Calculated properties

| crystal | space group | system | lab value | method | remark | result |
|---|---|---|---|---|---|---|
| Bi3FeO7 | C222_1 | - | - | time-dependent r2SCAN | - | main EELS peak energy (TDDFT) 20.7 eV |
| Ti6Al2C | P-3m1 | - | - | DFT-r2SCAN | - | degree of current spin polarization (negative when minority-spin dominated) 0.00 %; ωp,min over all directions 1.48 eV; maximum directional plasma frequency ωp,max 2.64 eV; resistivity–mean free path product 25.2 10⁻¹⁶ Ω m²; product of bulk resistivity and mean free path along the most favourable axis 15.6 10⁻¹⁶ Ω m²; (ρλ)_max (worst axis) 36.5 10⁻¹⁶ Ω m² |
| BaPd2S3 | P2_1/m | - | - | DFT-r2SCAN | - | r2SCAN high-frequency relative permittivity 8.85 |
| Rb2AuI4 | P4/mmm | - | - | Boltzmann equation in r2SCAN | - | mode-averaged phonon linewidth normalized by frequency at room temperature with the r2SCAN meta-GGA 13.7 % |
| PdF2-type MgF2 | - | - | MgF2 (P42/mnm): Young's modulus = 136 GPa (surface modulus of uncoated optical substrate); MgF2 (rutile, P42/mnm): shear modulus = 54.31 GPa (single crystal, 298 K, Hill average from single-crystal constants, ultrasonic pulse) | DFT-r2SCAN | - | shear elastic modulus 63 GPa; elastic modulus 160 GPa |
| Ba5Ga6O14 | Cmc21 | - | - | DFT-r2SCAN | - | enthalpy of formation -2.50 eV atom⁻¹ |
| GaSiO3 | P-31m | - | - | PBEsol, with the gap widened to HSE06's | - | ion-clamped dielectric constant (Eg increased to the HSE06 value) 3.2; static dielectric constant with the band gap corrected to the HSE06 value 8.2 |
| Gd6WO12 | R-3 | temperature: 300, mass of: W, mass: 127.6 | - | Boltzmann equation in r2SCAN, with W's mass set to 127.6 | without scattering by spins | average lattice thermal conductivity at room temperature (BTE, r2SCAN) with the atomic mass of one element changed 3.95 W/m-K; r2SCAN Boltzmann-transport lattice thermal conductivity κl along the best-conducting direction at room temperature after mass substitution on one element 4.68 W/m-K; lowest directional κL at room temperature (r2SCAN, phonon BTE, mass of one element altered) 3.59 W/m-K; ratio of κph along the most conductive direction to that along the least conductive at room temperature with one element assigned a different mass (Boltzmann transport, r²SCAN meta-GGA) 1.30; direction-averaged κL at room temperature without isotope scattering (r2SCAN phonon BTE, modified atomic mass for one element) 3.97 W/m-K; r2SCAN phonon thermal conductivity in the a direction at room temperature from Boltzmann transport theory with one element's mass artificially altered 3.59 W/m-K |
| Sc3Zn11 | Immm | - | - | DFT-r2SCAN | - | shear elastic modulus 37 GPa; elastic modulus 99 GPa |
| Ti4AlC2 | Cmcm | - | - | DFT-r2SCAN | - | enthalpy of formation -0.71 eV atom⁻¹ |
| ScReAl | Imma | - | - | DFT-r2SCAN | - | total magnetic moment per atom 0.00 μB/atom |
| Sr2Sn | Pnma | - | volume = 37.94 Å³/atom (diffraction) | HSE06+D3 | - | volume 35.4 Å³/atom |
| TaNbB | Cmcm | (170) facet | - | r2SCAN+rVV10 | - | surface energy γ 3.49 J m-2 |
| BiSc3Te2 | R-3m | (01-15) facet | - | r2SCAN+rVV10 | - | surface energy γ 0.84 J m-2 |
| Pd4Al | P2_13 | - | - | DFT-r2SCAN | - | D_calc 10.22 g/cc; ΔE vs. competing phases 18 meV per atom; atomization energy per atom 4.52 eV atom⁻¹; electronic DOS g(EF) 0.40 per eV per atom |
| ThSiO4 | I4_1/amd | - | - | DFT-HSE06 | - | calculated smallest direct gap 7.00 eV |